Computed values

Task: estimate the r2SCAN result for TaNi [P4/nmm].
Answer: computed band gap 0.00 eV

Q: What does HSE12s give for In3Zr3Mg2 [C222]?
A: The computed band gap is 0.00 eV.

Task: estimate the WC result for MgZr2Rh [P4mm] (+1.5% uniaxial strain along [110]).
Answer: computed band gap 0.00 eV

Q: What does HSE12s give for AlLaGe [I41md]?
A: The computed band gap is 0.00 eV.
Experimentally, AlLaGe (I41md) has a band gap of 0 eV (body-centred tetragonal, LaPtSi type, metallic, no gap).

Q: What does HSE06 give for Ga2BNP2 [Cm]?
A: The computed band gap is 1.04 eV.

Q: What does HSE06 give for AgCuGeS2Te [Cm] ((010) plane strained biaxially by +3%)?
A: The computed band gap is 1.10 eV.

Task: estimate the r²SCAN+D3(BJ) result for GaCsSe2 [C2/c].
Answer: computed band gap 2.95 eV

Task: estimate the HSE06 result for AgAuBaGe2 [F222].
Answer: computed band gap 0.00 eV

Task: estimate the HSE06 result for Zn2Si2PAs3 [C2] ((001) plane strained biaxially by +1%).
Answer: computed band gap 1.80 eV

Q: What does DD-RSH-CAM give for Zn3Hg2MgS6 [P3m1] (pressure: 1.5 GPa)?
A: The computed band gap is 2.40 eV.

Q: What does revM11 give for ZnCdGeO4 [Imma] (constrained to the CdZnSnO4 lattice)?
A: The computed band gap is 7.35 eV.

Task: estimate the LDA result for Sn2ZrS4Se2 [P3m1] (uniaxially strained by +3% along [11-20], zero transverse strain).
Answer: computed band gap 0.47 eV

Q: What does PBEsol give for VRu3B [Pm-3m]?
A: The computed band gap is 0.00 eV.

Task: estimate the LDA result for HfV2O4 [I41/amd].
Answer: computed band gap 0.61 eV

Q: What does HSE06 give for Ba4LiZn [P4/mmm]?
A: The computed band gap is 0.00 eV.

Task: estimate the PBEsol result for Cd3Se2S [Cmc21].
Answer: computed band gap 0.72 eV

Task: estimate the PBEsol result for PbZnCu2Se4 [I-4] (pressure: 2 GPa).
Answer: computed band gap 0.00 eV

Q: What does r²SCANh give for zinc-blende BP?
A: The computed band gap is 1.96 eV.
When it is measured, the band gap is 2.0 eV (298 K).

Q: What does r2SCAN give for In6NbTiSc4 [I4/mmm]?
A: The computed band gap is 0.00 eV.

Task: estimate the PBEsol+DMFT result for V3S2Se3Te [Cm].
Answer: computed band gap 0.00 eV

Task: estimate the HSE06 result for orthorhombic RuB2 ((100) plane strained biaxially by +1%).
Answer: computed band gap 0.00 eV
Experiment gives unstrained RuB2 (Pmmn) a band gap of 0 eV (a metal, no gap).

Task: estimate the LDA result for Mg2AgSb [Fm-3m].
Answer: computed band gap 0.00 eV

Q: What does HSE06 give for RuW [R3] (constrained to the WMo lattice)?
A: The computed band gap is 0.00 eV.
As measured, unstrained RuW (phase not stated) has a band gap of 0 eV (a metal, no gap).

Q: What does vdW-DF2 give for ordered Sn0.125Si0.875 [R3]?
A: The computed band gap is 0.00 eV.